Relaxed structures from a DFT study of interstitial Pd in YOF (R-3m)

They can include metastable forms and reference structures, such as a clean host or a free molecule. Learned potentials proposed many of the starting structures, and made any amorphous part.

A periodic cell (F22O22PdY22, charge +1, atomic moments summing to 1 μB), relaxed in r2SCAN:
67
Lattice="7.5924 -6.5752 0 -7.5924 -2.1917 6.2998 -1.8981 -7.6711 -6.2998" pbc="T T T"
F 0.008 -8.771 -5.605
Y -1.895 -9.861 -4.556
Y 1.903 -9.85 -4.567
Y 3.896 -13.096 -4.532
O -0.01 -10.951 -3.992
O 3.813 -10.947 -3.994
O -1.882 -7.659 -3.997
O 1.925 -7.652 -4.002
O 0.018 -13.161 -2.301
O -1.908 -9.863 -2.293
O 1.883 -9.876 -2.307
O 5.708 -9.874 -2.31
O -5.689 -9.821 -2.306
O -3.818 -6.599 -2.302
O -0.014 -6.592 -2.306
O 3.802 -6.586 -2.138
Y 1.801 -7.728 -1.771
Y 5.796 -7.735 -1.769
Y -0.008 -10.96 -1.727
Y 3.794 -10.975 -1.733
Y -3.785 -10.944 -1.726
Y -5.698 -7.667 -1.727
Y -1.903 -7.681 -1.73
Y -0.002 -4.391 -1.746
F -1.892 -12.061 -0.693
F 1.896 -12.052 -0.693
F -5.686 -11.988 -0.721
F 3.799 -8.914 -0.659
F -7.596 -8.767 -0.684
F -3.797 -8.764 -0.66
F -0.045 -8.793 -0.713
F -1.904 -5.48 -0.698
F 1.784 -5.419 -0.661
F 0.049 -2.22 -0.719
Pd 3.798 -6.578 -0.001
F -1.853 -14.223 0.713
F -3.788 -10.964 0.688
F 0 -10.955 0.69
F -5.686 -7.672 0.658
F -1.893 -7.672 0.69
F 1.782 -7.74 0.659
F 5.813 -7.733 0.658
F -3.801 -4.455 0.722
F -0.047 -4.362 0.717
F 3.795 -4.241 0.66
Y -1.887 -12.055 1.725
Y -7.582 -8.761 1.72
Y -3.786 -8.772 1.725
Y -0.003 -8.772 1.734
Y -5.701 -5.497 1.728
Y -1.904 -5.491 1.731
Y 3.793 -8.883 1.77
Y 1.799 -5.42 1.767
O 3.795 -6.568 2.136
O -1.911 -9.857 2.3
O 1.894 -9.885 2.297
O -7.579 -6.578 2.29
O -3.801 -6.619 2.309
O -0.015 -6.574 2.308
O -1.908 -3.3 2.312
O 0.019 -8.771 3.992
O -5.683 -5.469 3.988
O -1.891 -5.46 4.003
Y -3.791 -6.463 4.531
Y 0.008 -6.573 4.566
Y -5.686 -3.28 4.569
F -1.781 -7.603 5.638
